First-principles data

We ran r²SCAN on SnIn5Ni6 (R32, No. 155) and found that its min. optical phonon freq. at Γ (imag. as negative) is 65.94 cm^-1.
We ran r²SCAN on Al2Ga4As5Sb (P3m1, No. 156) and found that its conduction-band effective mass is 0.15 m₀.
We ran TPSS on MoNb5C3N3 (P3m1, No. 156) and found that its formation energy from the elements is -0.82 eV atom⁻¹.
We ran PET-MAD-S 1.6 (machine-learned potential) on Hf4C3N (P4/mmm) and found that its cell volume per atom is 12.3 Å³ per atom.
When ordered SrCuGe0.5Si0.5 (P4mm, No. 99) is calculated with GGA-PBEsol, the elastic stiffness constant C33 is 52.27 GPa, the elastic stiffness constant C44 is 31.63 GPa, the orientationally averaged unscreened plasma frequency is 4.008 eV, the bare in-plane plasma frequency ω_p,ab is 4.752 eV, the c-axis unscreened plasma energy is 1.739 eV and the (ρλ)_avg over directions is 16.64 10⁻¹⁶ Ω m².
We ran PET-MAD-S 1.6 (machine-learned potential) on Bi2O2Se (I4/mmm) (+1.5% uniaxial strain along [001]) and found that its cell volume per atom is 18.7 Å³ per atom. In experiments on unstrained Bi2O2Se (I4/mmm), the volume is 18.49 Å³/atom (diffraction).
When L11 CuPt (R-3m, No. 166) (+4.5% biaxial strain in the (11-20) plane) is calculated with LDA (VWN), the density of states within about 0.2 eV of the Fermi energy is 0.465 states/eV per atom and the average electron speed at the Fermi level is 7.153 10⁵ m/s.
When ZnCaLi2Rb2Se4 (C222, No. 21) is calculated with GGA-PBEsol, the calculated bandgap is 2.05 eV.
When NaCsPH (P3m1, No. 156) (at 1 GPa) is calculated with LDA (VWN), the calculated E_g (direct) is 1.237 eV.
We ran r²SCAN on LaInSe3 (Pnma) (on the lattice of LaLuSe3) and found that its mean distance to the closest neighbouring atom is 2.775 Å and its average distance from the In site to its 6 nearest neighbors is 2.768 Å.
We ran MACE-MPA-0 (machine-learned potential) on PdNiLaAs2 (I-4m2, No. 119) (+1% biaxial strain in the (110) plane) (remark: without LO-TO splitting) and found that its maximum zone-center phonon frequency (no LO-TO splitting) is 209 cm^-1.
We ran PET-OMat-S (machine-learned potential) on ordered BeS0.5Se0.5 (P-4m2, No. 115) (at 4 GPa) and found that its cell volume per atom is 15.2 Å³ per atom.
When ordered ScSe0.5S0.5 (R3m, No. 160) is calculated with PET-OMat-S (machine-learned potential), the bulk modulus K is 88 GPa.
We ran PET-OMAD-S (machine-learned potential) on TiTa2Si2C5 (P3m1, No. 156) (-4.5% biaxial strain in the (11-20) plane, other dimensions held) and found that its min. optical phonon freq. at Γ (imag. as negative) is 56.24 cm^-1.
When KBe2BO3F2 (R32) (-2.25% biaxial strain in the (10-10) plane) is calculated with MN12-SX, the calculated E_g (direct) is 7.847 eV. As measured, unstrained KBe2BO3F2 (R32) has an optical gap of 8.43 eV (UV absorption edge).
When CuIr3Sr2 (R-3m, No. 166) is calculated with GGA-PBEsol, the bulk modulus K is 138 GPa.
When InSn2N (R3m, No. 160) is calculated with GGA-PBEsol, the cell volume per atom is 20.4 Å³ per atom.
We ran SCAN+rVV10 on Rb2CaCl2Br2 (I4/mmm) (remark: doubtful) and found that its directional harmonic mean hole mass ⟨1/m_h*⟩⁻¹ is 2.176 m₀.
When ordered Cs0.5Rb0.5NaS (P4mm, No. 99) is calculated with HSE12, the calculated bandgap is 3.69 eV.
When Rb2BeCdAs2 (P-4m2) is calculated with r²SCAN, the density ρ is 4.561 g cm⁻³, the mean distance to the closest neighbouring atom is 2.909 Å, the length of lattice vector a is 4.419 Å, the unit-cell edge length c is 8.246 Å and the average distance from the Be site to its 4 nearest neighbors is 2.654 Å.
We ran r²SCAN on WCd2MgO6 (R3, No. 146) (at 10 GPa) and found that its length of lattice vector a is 5.344 Å, its unit-cell edge length c is 13.24 Å, its density ρ is 8.047 g cm⁻³, its mean distance to the closest neighbouring atom is 1.971 Å, its shortest W–neighbor distance in the first coordination shell is 1.907 Å and its distance from tungsten to the furthest atom in its first coordination sphere is 1.907 Å.
When IrCdRbBr4Cl2 (C2, No. 5) (+3.6% biaxial strain in the (100) plane, other dimensions held) is calculated with GGA-PBEsol (remark: without LO-TO splitting), the maximum zone-center phonon frequency (no LO-TO splitting) is 313 cm^-1.
When ordered KAuSe0.5S0.5 (Pmc21, No. 26) is calculated with TASK, the conduction-band effective mass is 0.52 m₀.
When ZrPdGe (P-62m) is calculated with MS-PBEl, the cell volume per atom is 17.0 Å³ per atom.
We ran r2SCAN+D3(BJ)-ATM on Ba2CdIn2O6 (C2/m) and found that its cell volume per atom is 17.4 Å³ per atom.
We ran AM05 on Sc3S2 (R-3m) (+6.75% shear strain between [11-20] and [0001]) and found that its density of states within about 0.2 eV of the Fermi energy is 0.954 states/eV per atom.
When ordered Ge0.5Si2.5C (Pmm2, No. 25) (+3.6% uniaxial strain along [100], other dimensions held) is calculated with r²SCAN (remark: without LO-TO splitting), the maximum zone-center phonon frequency (no LO-TO splitting) is 646 cm^-1.
We ran GFN1-xTB (tight binding) on ordered In0.2Al0.8P (R3m, No. 160) and found that its elastic stiffness constant C44 is 29.19 GPa, its polycrystalline Poisson's ratio ν (Hill average) is 0.292, its empirical Vickers hardness estimate is 5.036 GPa, its polycrystalline longitudinal sound velocity is 6.383 km/s, its transverse elastic wave velocity in the polycrystal is 3.458 km/s and its Debye temperature from elastic constants is 407.0 K.
When Er3As2S (P-3m1, No. 164) (on the lattice of Sc3As2S) is calculated with GGA-PBEsol, the mean distance to the closest neighbouring atom is 2.653 Å and the average distance from the Er site to its 6 nearest neighbors is 2.664 Å.
We ran OFR2 on Pb3ZrHf2 (Cmmm, No. 65) and found that its density of states within about 0.2 eV of the Fermi energy is 0.388 states/eV per atom.
When SnGa2In (Fm-3m, No. 225) is calculated with GGA-PBEsol, the cell volume per atom is 22.2 Å³ per atom.
When Bi6S2Se2Te5 (C2/m) is calculated with MGGAC, the calculated bandgap is 1.17 eV.